First-principles data

When Ni₃S₂ [#155] is calculated with LAK, the net magnetic moment μ is 0.0 Bohr magnetons per atom.

We ran RPBE on LaTi2Al20 [Fd-3m] and found that its net magnetic moment μ is 0.0 Bohr magnetons per atom.

When helvine (Be₃Mn₄Si₃O₁₂S) is calculated with RPBE (remark: in its own antiferromagnetic order), the net magnetic moment μ is 0.0 Bohr magnetons per atom.

When FeSb2O4 [P42/mbc] is calculated with r2SCAN+D4 (remark: in its own antiferromagnetic order), the net magnetic moment μ is 0.0 Bohr magnetons per atom.

When L12 Zr₃Al is calculated with DFT-r2SCAN, the net magnetic moment μ is 0.0 Bohr magnetons per atom.

When Ba2YCu4O8 [Cmmm] is calculated with r2SCAN+U, the net magnetic moment μ is 0.1 Bohr magnetons per atom.

We ran BLYP on C15 HfZn₂ [#227] and found that its net magnetic moment μ is 0.2 Bohr magnetons per atom.

When BaYb2CuO5 [Pnma] is calculated with r2SCAN+D4, the net magnetic moment μ is 0.1 Bohr magnetons per atom.

We ran HSEsol on Gd₅Si₃ [#193] and found that its net magnetic moment μ is 4.7 Bohr magnetons per atom.

When perovskite RbCoF₃ is calculated with DFT-PBEsol (remark: in its own antiferromagnetic order), the net magnetic moment μ is 0.0 Bohr magnetons per atom.

When orthopyroxene-type MnGeO₃ is calculated with rev-vdW-DF2 (remark: in its own antiferromagnetic order), the net magnetic moment μ is 0.0 Bohr magnetons per atom.

As measured, SmRh2 (Fd-3m) has a saturation moment per atom of 0.11 μB (polycrystal, 2 K, vibrating sample magnetometry at 5 T). We ran vdW-DF3-opt2 on SmRh₂ [#227] (remark: 4f moments left out) and found that its net magnetic moment μ is 0.0 Bohr magnetons per atom.

We ran HSE06+D3 on tongbaite (Cr₃C₂) (remark: in its own antiferromagnetic order) and found that its net magnetic moment μ is 0.0 Bohr magnetons per atom.

We ran PBE+D3 on GdAgGe [P-62m] (remark: in its own antiferromagnetic order) and found that its net magnetic moment μ is 0.0 Bohr magnetons per atom.

As measured, BiFeO3 (perovskite) has a saturation moment per atom of 0.01 μB (in a saturating field, 5 K, weak ferromagnetism of canted antiferromagnet, epitaxial film, SQUID magnetometry). When rhombohedral BiFeO3 [R3c] is calculated with r2SCAN+D3 (remark: in its own antiferromagnetic order), the net magnetic moment μ is 0.0 Bohr magnetons per atom.

When BaNd2CuO5 [P4/mbm] is calculated with HSEsol (remark: 4f moments left out), the net magnetic moment μ is 0.1 Bohr magnetons per atom.

Experimentally, MnCr2S4 (Fd-3m) has a saturation moment per atom of 0.1857 μB (powder, 4.2 K, magnetisation). When spinel MnCr2S4 [Fd-3m] is calculated with B3LYP, the net magnetic moment μ is 0.9 Bohr magnetons per atom.

When cubic CoSe2 [Pa-3] is calculated with DFT-PBEsol, the net magnetic moment μ is 0.0 Bohr magnetons per atom.

When C15 LuRh2 [Fd-3m] is calculated with vdW-DF-cx, the net magnetic moment μ is 0.0 Bohr magnetons per atom.

When La4Cu6MnS10 [P-1] is calculated with HSEsol (remark: in its own antiferromagnetic order), the net magnetic moment μ is 0.0 Bohr magnetons per atom.

Measurements on BaIrO3 (C2/m) find a net moment of 0.006 μB/atom (a weak ferromagnet's, saturated only at 20 T, at 5 K). We ran HSEsol on cubic perovskite BaIrO₃ and found that its net magnetic moment μ is 0.2 Bohr magnetons per atom.

We ran MS2 on TmPt₃ [#221] (remark: 4f moments left out) and found that its net magnetic moment μ is 0.0 Bohr magnetons per atom.

We ran PBE+D3 on CsGdCdSe₃ [#63] (remark: in its own antiferromagnetic order) and found that its net magnetic moment μ is 0.0 Bohr magnetons per atom.

When B2 HfRu [#221] is calculated with DFT-PBEsol, the net magnetic moment μ is 0.0 Bohr magnetons per atom.